First-principles data

| Formula | Symmetry | Case | lab value | Theory | Remark | Result |
|---|---|---|---|---|---|---|
| Hf2PtTe6 | P-3m1, no. 164 | - | - | r2SCAN+D3(BJ) | - | volume 29 Å³ per atom |
| TlSiS3 | P-31m | +1.5% biaxial strain in the (0001) plane | - | r2SCAN+D4 | - | volume 23 Å³ per atom |
| L12 TaAl3 | - | - | - | r2SCAN meta-GGA | - | density of states within about 0.2 eV of the Fermi level 0.485 states/eV per atom; mean Fermi velocity 6.439 10⁵ m/s |
| CsKPdI2Cl2 | P2/m | - | - | HSE06 hybrid DFT | doubtful: the cell and its end members may not have kept one structure | energy of mixing from CsKPdCl4 and CsKPdI4 in the Pmmm structure 5.485 meV/atom |
| Co2Pt8ZnCd | I4/mmm, no. 139 | at 5 GPa | - | MACE-MPA-0 (machine-learned potential) | without LO-TO splitting | top optical phonon 220 cm⁻¹ |
| NaLi2YP2 | P-3m1, no. 164 | on the lattice of NaLi2AcP2 | - | DD-RSH-CAM | - | calculated smallest direct gap 2.150 eV |
| MgVO3 | Cmcm, no. 63 | - | MgVO3 (Cmmm): volume = 13.88 Å³/atom (diffraction) | PET-OMat-S (machine-learned potential) | - | volume 15 Å³ per atom |
| HgCdC4N4S4 | I-4, no. 82 | +1.5% uniaxial strain along [100] | - | DFT-LDA | - | energy relative to the unstrained cell 0.276 meV/atom; uniaxial stress, positive in tension 0.356 GPa |
| TaW4N5 | Amm2 | - | - | OFR2 | - | calculated band gap 0.0 eV |
| Cu2ZnSnSe3S | Cm, no. 8 | on the lattice of Cu2CdSnSe3S | - | r2SCAN meta-GGA | - | mean distance to the nearest neighbour 2.412 Å; mean distance from the Zn site to its 4 nearest neighbours 2.499 Å |
| TaGe2 | P6_222, no. 180 | - | volume = 15.79 Å³/atom (diffraction) | HSE06 hybrid DFT | - | volume 16 Å³ per atom |
| LiYNiSi | F-43m, no. 216 | - | - | MACE-MPA-0 (machine-learned potential) | - | volume 15 Å³ per atom |